Simulation summary

rhombohedral Ga3InO6 (R3) (uniaxial strain ε = -0.75% along [0001]) was studied in PET-OMAD-S (machine-learned potential), where its strain energy equals 0.386 meV/atom and its σ (uniaxial, tension positive) equals -1.594 GPa. Within revPBE, monoclinic AlY2BN4 (Cm) (remark: doubtful: it includes the strain energy of another functional's geometry) is found to have an E_form of -1.09 eV atom⁻¹. hexagonal Cu2Ba2PSb (P-6m2) (ε_biax = +3% in the (0001) plane, all other strains zero) was studied in GGA-PBEsol, where its strain energy equals 18.59 meV/atom and its mean in-plane stress (negative in compression) equals 3.676 GPa. Within PBEsol+D3(BJ), orthorhombic Al2InPAs2 (Imm2) (remark: doubtful: it includes the strain energy of another functional's geometry) is found to have an E_form of -0.30 eV atom⁻¹. tetragonal Sn2RbCsBr6 (P4/mmm) ((100) in-plane biaxial strain of +2%) was studied in HSE06@PBE, where its calculated bandgap energy equals 1.08 eV. Within PBE0@PBE, BaPbZr2O6 (Pmm2) (+1.6% uniaxial strain along [001]) is found to have a calculated bandgap energy of 5.63 eV. orthorhombic Nb2W (Fmmm) was studied in WC, where its density of states within about 0.2 eV of the Fermi energy equals 0.868 states/eV per atom and its Fermi-surface average of vF equals 5.858 10⁵ m/s. An atomically thin sheet of MoWS4 (with the lattice vectors of WMoSe4) was studied in Stillinger-Weber (force field) (remark: without LO-TO splitting), where its maximum zone-center phonon frequency (no LO-TO splitting) equals 494 cm⁻¹. rhombohedral Hf2CN (R-3m) ((0001) in-plane biaxial strain of -1%) was studied in GGA-PBEsol, where its density of states within about 0.2 eV of the Fermi energy equals 0.222 states/eV per atom, its Fermi-surface average of vF equals 9.097 10⁵ m/s, its strain energy equals 4.337 meV/atom and its mean in-plane stress (negative in compression) equals -5.927 GPa. Within GGA-PBE, tetragonal Ti2ZrHfO8 (I-4m2) is found to have a calculated direct gap Eg,dir of 3.388 eV. Within rigid-ion Morse (force field), monoclinic NiMgO2 (C2/m) ((001) in-plane biaxial strain of +1.5%) is found to have a strain energy of 4.425 meV/atom and a mean in-plane stress (negative in compression) of 4.846 GPa. MnZn2Te3 (Cm) (+1.6% uniaxial strain along [100]) was studied in GGA-PBE, where its lattice constant a equals 7.607 angstrom, its lattice constant b equals 13.21 angstrom, its lattice constant c equals 4.437 angstrom, its crystal density equals 5.210 g/cc, its mean NN distance equals 2.684 angstrom and its d_min(Te–first shell) equals 2.677 angstrom. orthorhombic TiKOSe (Pmm2) (ε_biax = +1.5% in the (100) plane, all other strains zero) was studied in GGA-PBEsol, where its net magnetic moment μ equals 0.25 μB/atom. Within PET-MAD-S 1.6 (machine-learned potential), rutile TiO2 (P42/mnm) (+3% biaxial strain in the (100) plane) is found to have a volume per atom of 10.6 A^3/atom. Experiment gives unstrained TiO2 (P42/mnm) a volume of 10.41 Å³/atom (diffraction). Within GGA-PBE, cubic iron (Im-3m) is found to have a density of states within about 0.2 eV of the Fermi energy of 0.912 states/eV per atom, a Fermi-surface average of vF of 4.393 10⁵ m/s, a spin polarization around the Fermi energy of 41.12 % and a highest spin magnetic moment among all atomic sites of 2.080 Bohr magnetons. Experiment gives Fe (Im-3m) an ordered moment of 2.2 μB (for Fe, neutron scattering). Within LAK, hexagonal Ag2O (P-3m1) (+1.5% biaxial strain in the (0001) plane) is found to have a density of states within about 0.2 eV of the Fermi energy of 0.569 states/eV per atom, a Fermi-surface average of vF of 3.228 10⁵ m/s, a strain energy of 1.176 meV/atom and a mean in-plane stress (negative in compression) of 0.781 GPa. hexagonal La2O3 (P-3m1) was studied in GGA-PBE, where its crystal density equals 6.517 g/cc, its mean NN distance equals 2.443 angstrom, its lattice constant a equals 3.938 angstrom, its lattice constant c equals 6.182 angstrom and its avg. NN distance at the La site (7 neighbors) equals 2.541 angstrom. Measurements on La2O3 (P-3m1) find a density of 6.57 g/cm³ (hexagonal La2O3 type, X-ray density from lattice constants, X-ray diffraction) and a = 3.938, c = 6.136 Å (hexagonal). Within GGA-PBE, tetragonal GeHf5N8 (I-4) is found to have a crystal density of 8.672 g/cc, a mean NN distance of 1.988 angstrom, a lattice constant a of 7.553 angstrom, a lattice constant c of 7.231 angstrom and an avg. NN distance at the Hf site (4 neighbors) of 2.059 angstrom. Within LDA, orthorhombic Ge2Si (Pmn2_1) is found to have a lattice constant a of 3.928 angstrom, a lattice constant b of 11.79 angstrom, a lattice constant c of 5.538 angstrom, a crystal density of 4.488 g/cc, a mean NN distance of 2.393 angstrom and a shortest distance between silicon and a neighbouring atom of 2.382 angstrom. An atomically thin sheet of thallium gallium disulfide was studied in LDA, where its wavenumber of the lowest-lying optical phonon at the Brillouin zone centre (negative if imaginary) equals 46.23 cm⁻¹. trigonal Ta2Ti4CN (P-3m1) was studied in PET-OMat-S (machine-learned potential) (remark: without LO-TO splitting), where its maximum zone-center phonon frequency (no LO-TO splitting) equals 640 cm⁻¹. orthorhombic RhP4 (Immm) (with the lattice vectors of CoP4) was studied in PBE+D3(BJ), where its density of states within about 0.2 eV of the Fermi energy equals 0.305 states/eV per atom. Within PET-OMat-S (machine-learned potential), tetragonal HZO (P-4m2) (4 GPa) is found to have a volume per atom of 11.1 A^3/atom. B3 lithium chloride was studied in GW (G₀W₀@PBEsol), where its calculated bandgap energy equals 8.66 eV. Measurements on LiCl (Fm-3m) find a band gap of 9.4 eV. rhombohedral AlGa4NP4 (R3m) was studied in PET-OMat-S (machine-learned potential), where its volume per atom equals 18.7 A^3/atom. tetragonal WZrC2 (P4/mmm) was studied in PET-OMat-S (machine-learned potential), where its G_VRH equals 169.9 GPa, its Young's modulus (Voigt–Reuss–Hill average) equals 422.1 GPa, its single-crystal elastic constant C11 equals 466.1 GPa, its single-crystal elastic constant C12 equals 222.0 GPa, its single-crystal elastic constant C13 equals 111.9 GPa and its single-crystal elastic constant C33 equals 638.1 GPa. Within GGA-PBE, orthorhombic TiWMoHfO8 (Pmmm) ((100) in-plane biaxial strain of -2%) (remark: doubtful) is found to have a net magnetic moment μ of 0.00 μB/atom. Within HSE06@PBE, trigonal Al3GaB2N6 (P3m1) is found to have a calculated direct gap Eg,dir of 4.887 eV. tetragonal Co4Ru5V (P4/mmm) (with the lattice vectors of VFe5Co4) was studied in GGA-PBEsol, where its mean NN distance equals 2.415 angstrom and its Ru-site bond distance averaged over the first neighbor shell equals 2.519 angstrom. Mn2Sb2O5 (P-3m1) was studied in rev-vdW-DF2, where its lattice constant a equals 3.349 angstrom, its lattice constant c equals 12.65 angstrom, its crystal density equals 5.857 g/cc and its mean NN distance equals 2.213 angstrom. Within HSE, an atomically thin sheet of titanium disulfide (with the lattice vectors of SnS2) is found to have an E_vac − E_CBM of 5.36 eV. PdMnSbBi (P3m1) was studied in GGA-PBEsol, where its volume per atom equals 21.0 A^3/atom.